Calculated properties

AgAl in P-6m2, (11-20) surface, 4.5 Å film by DFT (PBE) → average nearest-neighbor distance 2.658 Å, geometric slab thickness excluding atomic radii 2.892 Å, smallest interatomic separation 2.653 Å
zinc-blende TaC, (110) face, 6.8 Å film by revPBE (remark: doubtful: it includes the strain energy of another functional's geometry) → surface energy per unit area 2.02 J/m^2 [observed: TaC (phase not stated): mean surface energy = 1.29 J/m² (1373 K)]
TiO2 in P3_121, no. 152, (10-11) face, 3.9 Å film by DFT (LDA) → electron affinity (EA) 5.15 eV [observed: TiO2 (rutile, P42/mnm): electron affinity = 4 eV (single crystal, derived from Au barrier height, assuming effective mass 9 m0, Au Schottky barrier)]
CdHgZnS3 in Cm, (010) surface, 8.1 Å film by DFT (PBE) → electron affinity (EA) 4.47 eV
CuPt-ordered GaAs0.5Sb0.5 in R3m, no. 160, (11-20) face, 4.2 Å film by DFT (PBE) → electron affinity (EA) 3.53 eV
Rb2N2O3Se2S in Pm, no. 6 by DFT (LDA) (remark: doubtful: it includes the strain energy of another functional's geometry) → energy relative to the composition-weighted average of Rb2N2O3S3 and Rb2N2O3Se3 in their Pm forms 26.85 meV atom⁻¹
orthorhombic GeS, two-dimensional structure, 1 layer by DFT (LDA) → calculated Eg (direct) 1.487 eV [observed: bulk GeS (Pnma): smallest direct gap = 1.6 eV (single crystal, room-temperature absorption)]
CdB4Sn in Pmmm, neutral Sn-on-Cd antisite, 24-atom cell, from the pure elements by DFT (PBEsol) → energy of formation 0.18 eV
NaCrSe2 in R-3m, no. 166 by r2SCAN+rVV10 (remark: doubtful: it includes the strain energy of another functional's geometry) → formation energy per atom -1.10 eV atom⁻¹
perovskite Ti3AlC, neutral carbon vacancy (VC), 40-atom cell, from the pure elements by DFT (LDA) (remark: doubtful: it includes the strain energy of another functional's geometry) → energy of formation 2.69 eV
MgSn3O4 in Amm2, no. 38 by PBEsol+D3 → hole conductivity effective mass (directional harmonic mean) 0.873 m_e, GH 22.66 GPa, VRH-averaged elastic modulus E 57.60 GPa
NbTe4 in P4/mcc, no. 124 by DFT (r2SCAN) → elastic stiffness coefficient c44 15.40 GPa, VRH Poisson's ratio 0.240, polycrystalline longitudinal sound velocity 3.278 km s⁻¹, transverse acoustic velocity vT in polycrystalline form 1.917 km s⁻¹, Debye temperature from elastic constants 203.7 K